DFT results

Task: estimate the VASP (PBEsol with hybrid band edges) result for 4H-SiC, doped with 10^17.8 cm⁻³ Al, grown at 2000 °C with anion share 1 and 10^−1 bar of hydrogen, annealed at 1200 °C (remark: hydrogen from H2 or its compound with the anion, whichever gives it the lower chemical potential).
Answer: log₁₀ of the hole density in cm⁻³ 15.75, acceptor level above the valence band maximum 0.354 eV and solute supersaturation Δμ -1.64 eV

Q: What does r²SCAN+rVV10 give for AcAlN2 (P21/c, No. 14)?
A: The ρ_calc is 7.55 g/cc and the cohesive energy Ec is 5.84 eV per atom.

Task: estimate the DFT-r2SCAN result for CsPt2Au (C2/m, No. 12).
Answer: formation energy -0.22 eV per atom

Task: estimate the DFT-r2SCAN result for AlAsO4 (I41md).
Answer: atomic volume 9.0 Å3/atom
Measurements on AlAsO4 (P3121) find a volume of 13.66 Å³/atom (diffraction).

Task: estimate the DFT-r2SCAN result for Fe8Hg2Al3B8 (Immm, No. 71).
Answer: atomic volume 10.0 Å3/atom

Q: What does r²SCAN+rVV10 give for the (001) surface of TlCuAl2Te4 (I-4m2)?
A: The ionization potential (semilocal DFT) is 3.54 eV and the E_vac − E_CBM (semilocal DFT) is 2.76 eV.

Q: What does DFT-r2SCAN give for Ba2Mg(BO3)2 (R-3m, No. 166)?
A: The calculated E_gap is 5.60 eV.

Q: What does DFT-r2SCAN give for a Ta2Os(001) slab (P4/nmm, No. 129)?
A: The E_vac − EF is 4.13 eV.

Q: What does r²SCAN+rVV10 give for a Li2Ce4N4S3(107) slab (I4/mmm, No. 139)?
A: The ionisation energy is 4.67 eV.

Q: What does DFT-r2SCAN give for Li2Ca2O3 (Immm, No. 71)?
A: The r2SCAN high-frequency relative permittivity is 3.28.

Q: What does r²SCAN+rVV10 give for LaPdBi (Pmmn)?
A: The calculated E_gap is 0.00 eV.
Measurements on LaPdBi (F-43m) find a band gap of 0.05 eV (polycrystal, thermal activation of resistivity above room temperature).

Q: What does DFT-r2SCAN give for ZrMoRu2As2 (P21/m, No. 11)?
A: The atomic volume is 15.6 Å3/atom.

Task: estimate the DFT-r2SCAN result for Si4BC4P (P3m1, No. 156).
Answer: atomic volume 10.7 Å3/atom

Task: estimate the DFT-r2SCAN result for Sr2LaCu4 (R-3m, No. 166).
Answer: formation energy -0.12 eV per atom

Q: What does r²SCAN+rVV10 give for a Tl2Zn3S4(001) slab (P-4m2, No. 115) (against: water)?
A: The ionization potential (semilocal DFT) is 4.10 eV and the E_vac − E_CBM (semilocal DFT) is 2.92 eV.

Task: estimate the DFT-r2SCAN result for Cs2TlYF6 (Fm-3m).
Answer: ρ_calc 4.98 g/cc, decomposition energy (negative if stable) 13 meV per atom and cohesive energy Ec 4.63 eV per atom

Q: What does our DFT code (LDA) give for H in the Ir matrix with 200 ppm Rh solute at a temperature of 530 °C?
A: The migration barrier is 0.510 eV, the binding energy at the trapping site is 0.134 eV, the log10 of the apparent solubility constant in mol/(m³ Pa^(1/2)) is -4.52 and the decimal logarithm of the permeability coefficient Φ in mol s⁻¹ m⁻¹ Pa^(−½) is -14.35.

Q: What does DFT-r2SCAN give for BiCd2O2(PO4) (Pna21)?
A: The calculated E_gap is 3.19 eV.

Q: What does RPBE give for a SrCu(0001) slab (P63/mmc, No. 194)?
A: The dissociative adsorption barrier of gas-phase NH3 (RPBE) is 0.83 eV, the dissociation barrier of adsorbed NH3 (RPBE) is 1.29 eV, the RPBE energy of the NH3 dissociation transition state relative to the gas-phase molecule and clean surface is 0.83 eV, the adsorption energy of intact NH3 (RPBE) is -0.45 eV and the final-state energy EFS for NH3 dissociation (adjacent fragments, RPBE) is -1.06 eV.

Q: What does DFT-r2SCAN give for MgPd2Pb (Fm-3m, No. 225)?
A: The formation energy is -0.47 eV per atom.

Task: estimate the DFT code (PBEsol) result for SiC: 4H-SiC with 2 N and 1 Si added, structure 3bf0b2.
Answer: energy relative to the starting structure -3.96 eV

Task: estimate the r²SCAN+rVV10 result for CuKrI (P4/nmm, No. 129).
Answer: ρ_calc 4.70 g/cc, decomposition energy (negative if stable) 27 meV per atom and cohesive energy Ec 2.01 eV per atom

Q: What does DFT-r2SCAN give for YPd2Ga (Pnma, No. 62)?
A: The ρ_calc is 8.46 g/cc, the decomposition energy (negative if stable) is -16 meV per atom, the cohesive energy Ec is 4.71 eV per atom and the density of states at the Fermi level is 0.57 per eV per atom.

Q: What does r²SCAN+rVV10 give for an Y2Ni2Pb(010) slab (Cmmm, No. 65) (spin-unpolarized)?
A: The γ_surf is 1.31 J m⁻².

Task: estimate the DFT-r2SCAN result for CaCo2O4 (P21/m, No. 11).
Answer: atomic volume 10.7 Å3/atom

Task: estimate the r²SCAN+rVV10 result for the (211) surface of LaPd3S4 (Pm-3n).
Answer: γ_surf 1.01 J m⁻²

Q: What does VASP (PBE+U) give for Pd(100)|NiO|NiO|MgO at +1% strain?
A: The work function (WF) is 3.29 eV, the ordering energy is 64.9 meV and the interfacial separation energy is 0.802 J m⁻².

Task: estimate the r²SCAN+rVV10 result for ArTl2ThN2 (R-3m).
Answer: ρ_calc 7.89 g/cc, decomposition energy (negative if stable) 160 meV per atom and cohesive energy Ec 4.02 eV per atom

Q: What does DFT-r2SCAN give for Au2TlP2 (Cmcm, No. 63)?
A: The calculated E_gap is 0.00 eV.

Task: estimate the DFT-r2SCAN result for CoAlO3 (R3c).
Answer: ρ_calc 5.24 g/cc, decomposition energy (negative if stable) 12 meV per atom and cohesive energy Ec 5.67 eV per atom

Task: estimate the vdW-DF-cx result for RhTeCl (Pmmn, No. 59).
Answer: net spin moment 0.00 μ_B/atom

Task: estimate the r²SCAN+rVV10 result for BaAuBi (P4/nmm, No. 129).
Answer: atomic volume 32.6 Å3/atom
Measurements on BaAuBi (P63/mmc) find a volume of 31.84 Å³/atom (diffraction).